First-principles data

crystal & space group & case & theory & result & expt. \\
\hline
Rb3PS4 (rubidium tetrathiophosphate) & Pnma, orthorhombic & (001) surface plane & r²SCAN+rVV10 & surface energy σ 0.32 J/m2 & - \\
Tb3Cu4Ge4 & Immm, orthorhombic & - & r2SCAN meta-GGA & mean atomic volume 17.5 Å^3/atom & volume 17.64 Å³/atom (diffraction) \\
LiLa16Cu15Sb32 & I-42m, tetragonal & - & r²SCAN+rVV10 & mean atomic volume 24.8 Å^3/atom & - \\
Zr5Sn4 & P63/mcm, hexagonal & - & r²SCAN+rVV10 & magnetic moment 0.00 μB per atom & - \\